Benchmark for TiAl3-type TaNi3

### Volume
| source | value | notes |
|---|---|---|
| r2SCAN meta-GGA | 12.01 Å³/atom | calculated |
| OFR2 | 11.93 Å³/atom | calculated |
| BEEF-vdW | 12.51 Å³/atom | calculated |
| SevenNet-0 (machine-learned potential) | 12.32 Å³/atom | calculated |
| N12 | 11.9 Å³/atom | calculated |
| LAK | 12.61 Å³/atom | calculated |
| PET-OMat-S (machine-learned potential) | 12.31 Å³/atom | calculated |
| TPSS | 12.05 Å³/atom | calculated |
| MACE-MPA-0 (machine-learned potential) | 12.47 Å³/atom | calculated |
| DFT-LDA | 11.55 Å³/atom | calculated |
| HSE06 hybrid DFT | 11.95 Å³/atom | calculated |
| DFT (PBE) | 12.39 Å³/atom | calculated |
| DFT (PBEsol) | 11.9 Å³/atom | calculated |
| the RPA on the volume (on r²SCAN's orbitals) | 12.27 Å³/atom | calculated |
| experiment | 12.26 Å³/atom | diffraction |

### Lattice constant a
| source | value | notes |
|---|---|---|
| DFT (PBEsol) | 3.588 Å | calculated |
| DFT (PBE) | 3.636 Å | calculated |
| r2SCAN meta-GGA | 3.599 Å | calculated |
| experiment | 3.627 Å | D022 |

### Lattice constant c
| source | value | notes |
|---|---|---|
| DFT (PBE) | 7.499 Å | calculated |
| r2SCAN meta-GGA | 7.414 Å | calculated |
| DFT (PBEsol) | 7.399 Å | calculated |
| experiment | 7.455 Å | D022 |